We ran SevenNet-0+D3(BJ) (machine-learned potential) on Ge2N2O [Cmc21] and found that its cell volume per atom is 13.8 Å³ per atom. In the lab, Ge2N2O (Cmc21) shows a volume of 13.68 Å³/atom (diffraction).